C₂ScTi (P6₃/mmc) / r2SCAN / V/N: 11.4 Å^3/atom
KCuSe (Cmcm) / r²SCAN+rVV10 / V/N: 28.9 Å^3/atom; vs measured: KCuSe (P63/mmc): volume 24.06 Å³/atom (diffraction)
CoF₂·2H₂O (P1̄) / r²SCAN+U+rVV10 / V/N: 8.1 Å^3/atom
Fe₄NiPd₂Pt₂ (C2/m) / r2SCAN / V/N: 13.5 Å^3/atom